Q: What does derived from diffusion Monte Carlo on cohesion (with LDA's fixed nodes) and from the RPA on formation and cohesion (on r2SCAN's orbitals) give for SrCa2(CO3)3 in P31c?
A: The RPA underbinding in the cohesive energy is 0.30 eV atom⁻¹.

Q: What does G0W0@r2SCAN give for ordered Ba1.5Sr0.5SnO3 in P-3m1?
A: The calculated Eg,dir − Eg (G0W0, no excitonic effects) is 0.39 eV.

Task: estimate the r²SCAN result for Ir5 Y6 in Immm.
Answer: modulus of rigidity 47 GPa and E-modulus 125 GPa

Q: What does r²SCAN give for MgTi3N4 in Cmmm?
A: The density is 4.87 g/cm3, the E_hull (compound itself excluded from the hull) is -2 meV/atom, the cohesive energy Ec is 6.13 eV atom⁻¹ and the DOS at the Fermi level is 0.31 per eV per atom.

Q: What does r²SCAN give for N8 Si6 Sr1 in Imm2?
A: The net spin moment is 0.00 μ_B/atom.

Q: What does r²SCAN give for H5 Na2 Ni1 in P4/mmm?
A: The formation enthalpy is -0.25 eV atom⁻¹.

Q: What does r²SCAN give for Be1 Hf1 Si1 Ta1 in P21/m?
A: The calculated bandgap energy is 0.00 eV.

Q: What does r²SCAN give for Cu1 S10 Ti5 in P-1?
A: The formation enthalpy is -1.42 eV atom⁻¹.

Task: estimate the r²SCAN result for Co5 Ga1 Mn4(0001) surface in R-3m.
Answer: surface energy per unit area 2.31 J m-2

As measured, V3O5 (P2/c) has a bulk modulus of 269 GPa (single crystal, isothermal, linear PV fit, diamond anvil cell XRD).
Q: What does r2SCAN+U give for Magnéli phase trivanadium pentoxide in P2/c?
A: The incompressibility is 210 GPa.

Q: What does r²SCAN give for Al1 W2 in P42/mnm?
A: The net spin moment is 0.00 μ_B/atom.

Task: estimate the r²SCAN result for B6 Fe5 in Cmmm.
Answer: formation enthalpy -0.19 eV atom⁻¹

Task: estimate the r²SCAN result for the (100) surface of BaAu2Cd5 in Immm.
Answer: work function φ 3.55 eV

Task: estimate the r²SCAN result for Al4 Co25 in I-43m.
Answer: max. atomic moment 1.86 μ_B, magnetic polarization J 1.55 T, magnitude of the spin polarisation P at the Fermi energy 65 % and energetic preference for ferromagnetism over the lowest-lying alternative ordering 17 meV per magnetic atom

In experiments on SrSe (Fm-3m), the smallest direct gap is 4.47 eV (single crystal, optical spectra) and the optical gap is 3.73 eV (NaCl type, 300 K, absorption edge).
Task: estimate the HSE06 result for rock-salt SrSe in Fm-3m.
Answer: calculated Eg (direct) 3.74 eV and calculated E_gap with SO coupling 2.95 eV

Q: What does r2SCAN+U give for norrishite (K0.5Li0.5MnSi2O6)?
A: The modulus of rigidity is 31 GPa and the E-modulus is 82 GPa.

Task: estimate the derived from the RPA on the spins' coupling (on r2SCAN+U's orbitals) result for In2VTe4 in P-3m1 (remark: too small to rank the orders).
Answer: RPA stabilization energy of the lowest antiferro- or ferrimagnetic order over FM 0.3 meV per magnetic atom

Measurements on In2Ge2O7 (C2/m) find a band gap of 4.43 eV.
Task: estimate the r2SCANh result for thortveitite-type In2Ge2O7 in C2/m.
Answer: calculated Eg (direct) 3.72 eV, density 5.72 g/cm3 and E_hull (compound itself excluded from the hull) -9 meV/atom

Q: What does r²SCAN give for C2 Lu1 Ta1 in R-3m?
A: The incompressibility is 231 GPa.

Task: estimate the r²SCAN result for the (11-20) surface of copper chromium disulfide (CuCrS2) in R3m.
Answer: surface energy per unit area 0.76 J m-2

Task: estimate the r²SCAN result for Fe1 Ge1 Rh2 in I4/mmm.
Answer: incompressibility 222 GPa

Task: estimate the r2SCAN+U result for Cr1 Ge1 O4 in I41md (remark: not an altermagnet).
Answer: current spin polarization P (maximized over direction) 0.00 %, largest altermagnetic splitting between spin-up and spin-down bands 0.00 eV and average altermagnetic spin splitting 0.000 eV

Task: estimate the r²SCAN result for C4 Co1 Sc3 in Immm.
Answer: max. atomic moment 0.59 μ_B, magnetic polarization J 0.00 T, magnitude of the spin polarisation P at the Fermi energy 0.00 % and energetic preference for ferromagnetism over the lowest-lying alternative ordering -6 meV per magnetic atom

Task: estimate the r²SCAN result for Co2 Ge1 Sc6 in Immm.
Answer: modulus of rigidity 44 GPa and E-modulus 111 GPa